r2SCAN predicts that barium hexafluoroplumbate(IV) (R-3, No. 148) (+4.5% shear strain between [1-100] and [0001]) (remark: without LO-TO splitting) has an ω_max(Γ) of 514 cm-1. HSE06 gives Zr8AgAuIn2 (C2/m) (+1% biaxial strain in the (001) plane) an electronic density of states near the Fermi level (within about 0.4 eV) of 0.700 states/eV per atom and an average of the two in-plane principal stresses (tension taken as positive) of 1.195 GPa. r2SCAN+SOC gives Ga₂N₂NbSn₃ (P3m1, No. 156) a ΔE_f of 0.10 eV per atom. In the lab, PbBr2 (Pnma) shows a volume of 30.32 Å³/atom (diffraction). r2SCAN predicts that PbBr2 (P42/mnm) has an average volume per atom of 38.6 Å3/atom. r2SCAN predicts that CoNiPt₂Si₂ (R3m, No. 160) has an average volume per atom of 13.6 Å3/atom. r2SCAN gives Ag₂PbS₄Zn (I-4, No. 82) (-0.5% biaxial strain in the (001) plane) a lattice constant a of 5.809 Å, a cell length c of 11.22 Å, a crystal density of 5.409 g/cm^3, a mean NN distance of 2.413 Å, a minimum first-shell coordination distance d_min of Ag of 2.540 Å and a longest Ag–neighbour distance in the first coordination sphere of 2.542 Å. PBEsol+DMFT predicts that Al₃Co₄Si₄ (I-43m, No. 217) has a maximum PM-phase persistent d-shell moment of 0.085 μB, a largest instantaneous d-shell moment m_inst of 1.316 μB and a quasiparticle mass renormalization of 1.211. HSEsol gives AgCuHgSiTe₄ (I-4, No. 82) an effective mass of electrons of 0.08 m₀.